DFT results

B2NP (space group Cmm2), at 3 GPa
functional: GFN1-xTB (tight binding)
remark: without LO-TO splitting
highest zone-center phonon: 1203 cm-1

Mg5Hg2O7 (space group R-3m)
functional: MACE-MPA-0 (machine-learned potential)
remark: without LO-TO splitting
highest zone-center phonon: 551 cm-1

InGaN2 (space group P3m1)
functional: MACE-MPA-0+D3(BJ) (machine-learned potential)
remark: without LO-TO splitting
highest zone-center phonon: 656 cm-1

Al3InP4 (space group P-43m), -0.5% biaxial strain in the (001) plane
functional: DFT (PBEsol)
remark: without LO-TO splitting
highest zone-center phonon: 427 cm-1

ferruccite (NaBF4) (space group Cmcm)
functional: r2SCAN meta-GGA
remark: without LO-TO splitting
highest zone-center phonon: 1106 cm-1

HfTaNb5N7 (space group Cm)
functional: MACE-MPA-0 (machine-learned potential)
remark: without LO-TO splitting
highest zone-center phonon: 587 cm-1

TiSi (space group Fm-3m)
functional: DFT-LDA
remark: without LO-TO splitting
highest zone-center phonon: 420 cm-1

CoCu2 (space group P-3m1)
functional: EAM (force field)
remark: without LO-TO splitting
highest zone-center phonon: 255 cm-1

Al2SeS, sheet
functional: DFT-LDA
remark: without LO-TO splitting
highest zone-center phonon: 480 cm-1

MoN (molybdenum mononitride) (space group P63/mmc), on the lattice of NbN
functional: MACE-MPA-0 (machine-learned potential)
remark: without LO-TO splitting
highest zone-center phonon: 319 cm-1

zinc-blende SnGe
functional: DFT (PBE)
remark: without LO-TO splitting
highest zone-center phonon: 217 cm-1

CaCdSn2 (space group P4/mmm), +2.4% biaxial strain in the (001) plane, other dimensions held
functional: PET-OMat-S (machine-learned potential)
remark: without LO-TO splitting
highest zone-center phonon: 173 cm-1

Ge2SiC (space group Pmm2), +2% uniaxial strain along [010]
functional: r2SCAN meta-GGA
remark: without LO-TO splitting
highest zone-center phonon: 762 cm-1

PtGeSTe (space group R3m)
functional: PET-OMat-S (machine-learned potential)
remark: without LO-TO splitting
highest zone-center phonon: 203 cm-1

anatase TiO2 (space group I41/amd), -1% biaxial strain in the (110) plane
functional: GFN1-xTB (tight binding)
remark: without LO-TO splitting
highest zone-center phonon: 555 cm-1
experiment: unstrained TiO2 (anatase, I41/amd): highest zone-centre phonon = 639 cm⁻¹ (powder, Raman)

PbCdSSe (space group Pmm2)
functional: PET-MAD-S 1.6 (machine-learned potential)
remark: without LO-TO splitting
highest zone-center phonon: 231 cm-1

L10 NiFe
functional: DFT (PBE)
remark: without LO-TO splitting
highest zone-center phonon: 286 cm-1

LaYS3 (space group P3m1), +1% uniaxial strain along [11-20]
functional: DFT (PBEsol)
remark: without LO-TO splitting
highest zone-center phonon: 289 cm-1

Mo7Co (space group Cmmm)
functional: MACE-MPA-0 (machine-learned potential)
remark: without LO-TO splitting
highest zone-center phonon: 228 cm-1

NiCu7 (space group Cmmm)
functional: EAM (force field)
remark: without LO-TO splitting
highest zone-center phonon: 286 cm-1

MoTaN2 (space group P4/mmm)
functional: PET-OMAD-S (machine-learned potential)
remark: without LO-TO splitting
highest zone-center phonon: 513 cm-1

Ca2Sc2O5 (space group Ima2)
functional: DFT (PBE)
remark: without LO-TO splitting
highest zone-center phonon: 708 cm-1

SrAuAs (space group P63/mmc), +3% biaxial strain in the (10-10) plane, other dimensions held
functional: PET-OMat-S (machine-learned potential)
remark: without LO-TO splitting
highest zone-center phonon: 133 cm-1

SnSi2Ge3 (space group I-4m2)
functional: GFN1-xTB (tight binding)
remark: without LO-TO splitting
highest zone-center phonon: 341 cm-1

Al2NP (space group P3m1)
functional: r2SCAN meta-GGA
remark: without LO-TO splitting
highest zone-center phonon: 665 cm-1

6H-SiC (space group P63mc), +0.5% biaxial strain in the (0001) plane
functional: DFT (PBE)
remark: without LO-TO splitting
highest zone-center phonon: 914 cm-1
experiment: unstrained SiC (3-layer polytype, F-43m): highest zone-centre phonon = 795 cm⁻¹ (Raman)

CoCuAl2 (space group P4/mmm)
functional: DFT (PBEsol)
remark: without LO-TO splitting
highest zone-center phonon: 363 cm-1

SiGe (space group Pmma), +1% biaxial strain in the (001) plane
functional: Tersoff (force field)
remark: without LO-TO splitting
highest zone-center phonon: 503 cm-1
experiment: Si0.5Ge0.5 (diamond-type random alloy, Fd-3m): highest zone-centre phonon = 490 cm⁻¹ (film, 300 K, Raman scattering)

Ta5NbC6 (space group Cmmm)
functional: MACE-MPA-0 (machine-learned potential)
remark: without LO-TO splitting
highest zone-center phonon: 607 cm-1

Ba2ScTaO6 (space group P4/mmm)
functional: SevenNet-0 (machine-learned potential)
remark: without LO-TO splitting
highest zone-center phonon: 709 cm-1

ZnSnO3 (zinc metastannate) (space group C2/m)
functional: DFT (PBE)
remark: without LO-TO splitting
highest zone-center phonon: 641 cm-1

Hg2SSe (space group P3m1)
functional: DFT (PBEsol)
remark: without LO-TO splitting
highest zone-center phonon: 243 cm-1